DFT results

| crystal | space group | functional | volume [Å³ per atom] | observed |
|---|---|---|---|---|
| LiScGeO4 | P4_122 | r²SCAN | 10.5 | - |
| Cs5Cd4As2Te2I3 | P4/mmm | r²SCAN+rVV10 | 37.5 | - |
| TiRu4Ga5 | Cmmm | r²SCAN | 13.9 | - |
| ZnSiP2 (zinc silicon diphosphide) | Pna2_1 | HSE06 | 19.1 | - |
| BC7 | P6_3/mmc | r²SCAN+D4 | 8.7 | - |
| TaPt2S4 | C2/m | r²SCAN+rVV10 | 21.2 | - |
| HfZr7Si10Se2 | Amm2 | r²SCAN | 17.6 | - |
| Bi3Cu3O11 | Pn-3 | r²SCAN | 10.9 | - |
| CdI2-type silicon(IV) sulfide | - | r²SCAN+D4 | 18.3 | SiS2 (I-42d): volume 21.34 Å³/atom (diffraction) |
| Na6SeS5 | P-62m | r²SCAN+rVV10 | 21.9 | - |
| Pt2Au2Cd | R-3m | r²SCAN | 16.8 | - |
| orthorhombic lanthanum yttriate | Pnma | r²SCAN+rVV10 | 15.1 | - |
| V3Ni9Cu4 | P2_1/m | r²SCAN | 11.0 | - |
| SrLaGaO4 (strontium lanthanum gallate) | Cmcm | r²SCAN | 13.3 | - |
| CsNaLiBi | P-3m1 | r²SCAN+rVV10 | 35.0 | - |
| Ru5Pd2 | R-3m | r²SCAN | 13.9 | - |
| BaCuScS3 | Cmcm | r²SCAN | 21.4 | - |
| Na2Hf5Sn2B8 | P-3m1 | r²SCAN | 14.0 | - |
| KSiF5 | Cm | r²SCAN+rVV10 | 17.6 | - |
| Y3NiSb3 | I-4m2 | r²SCAN | 26.3 | - |
| Ba6Ca2HgSe3O18 | Immm | HSE06 | 13.8 | - |
| BiO2 (dibismuth tetroxide) | F-43m | r²SCAN | 14.4 | BiO2 (P21/m): volume 23.80 Å³/atom (298 K, diffraction) |
| CsAsF6 (caesium hexafluoroarsenate) | R-3m | r²SCAN | 17.8 | - |
| FeCo2Pt3 | Cmmm | r²SCAN | 13.6 | - |
| Ga3Te2S | C2/m | optB86b-vdW | 28.1 | - |
| NaSc36As32Te8 | R-3m | r²SCAN+rVV10 | 22.2 | - |
| TmYBi2 | R-3m | r²SCAN | 30.9 | - |
| Cs2Ag2PdTe3 | P2_1/m | r²SCAN+rVV10 | 31.9 | - |
| LaAgZn6Al4Ta4O24 | P23 | r²SCAN | 10.3 | - |
| WTe2S2O15 | Cc | r²SCAN+D4 | 12.8 | - |
| Cs2NaSiSe | P-42m | r²SCAN+rVV10 | 35.9 | - |
| ScZr7C8 | Fm-3m | r²SCAN | 13.0 | - |